In experiments on LaSe2 (P21/c), the band gap is 1.06 eV (film, optical transmission).
Task: estimate the r2SCAN-L result for LaSe2 (P4/nmm) (remark: doubtful: the cell isn't fully relaxed).
Answer: calculated energy band gap 0.00 eV

Q: What does PET-OMat-S (machine-learned potential) give for Ni2Cu2InSn (P-6m2)?
A: The average volume per atom is 14.7 Å^3/atom.

Q: What does PBEsol+DMFT give for HfFeAl5 (P4/mmm) (at 10 GPa)?
A: The largest paramagnetic-state d-shell local moment at long times is 0.168 μB, the largest instantaneous d-electron local moment is 1.593 μB and the quasiparticle mass renormalization is 1.159.

Q: What does r²SCAN give for ScIn2Al2N5 (R3m) (R3m order with 10% unlike pairs)?
A: The density is 4.984 g/cm3, the average nearest-neighbor distance is 1.996 Å, the unit-cell parameter a is 3.335 Å and the c is 82.74 Å.

Q: What does PBEsol give for C15 ZrFe2?
A: The calculated energy band gap is 0.00 eV.

Q: What does HSE06+D3(BJ) give for GaCl3 (P-1) (at 2 GPa)?
A: The calculated energy band gap is 5.03 eV.

Task: estimate the HSE06 result for AuCu2Ag (I-4m2).
Answer: ΔH_f -0.01 eV atom⁻¹

Task: estimate the WC result for Sc5InN6 (P2/m).
Answer: calculated direct band gap 0.453 eV

Task: estimate the r2SCAN+D3(BJ)-ATM result for C16F8I2 (P2_1/c) (at 2 GPa).
Answer: hole effective mass (harmonic mean over directions) 2.709 m_0

Task: estimate the TASK result for PbAl2ZrO6 (Amm2).
Answer: hole effective mass (harmonic mean over directions) 1.273 m_0 and median optical transition energy E_med 9.170 eV

Measurements on unstrained KNbO3 (amorphous) find a refractive index of 2.119 (barrier layer amorphised by He ion implantation, waveguide mode profiling).
Task: estimate the rSCAN result for cubic perovskite KNbO3 (+3% uniaxial strain along [001]).
Answer: strong-absorption onset (α = 10 μm⁻¹) 2.747 eV, 589 nm reflectivity 20.64 %, n(589 nm) 2.665, extinction coefficient k at 589 nm 0.000, n(193 nm) 1.440 and extinction coefficient k at 193 nm 0.658

Task: estimate the r2SCAN+D3(BJ) result for NbTe3 (P2_1/m).
Answer: mean first-shell distance at the Te site 2.962 Å

Task: estimate the HSE06 result for Sc8AsP3S4 (R-3m).
Answer: calculated energy band gap 0.00 eV

Task: estimate the PBEsol result for TbRu4Au (F-43m).
Answer: average volume per atom 16.1 Å^3/atom

Task: estimate the HSE06 result for Ca2Sn4BiSb3 (Pm).
Answer: calculated energy band gap 0.00 eV

Q: What does PBEsol give for In4BAs4Sb (R3m)?
A: The ΔH_f is 0.11 eV atom⁻¹.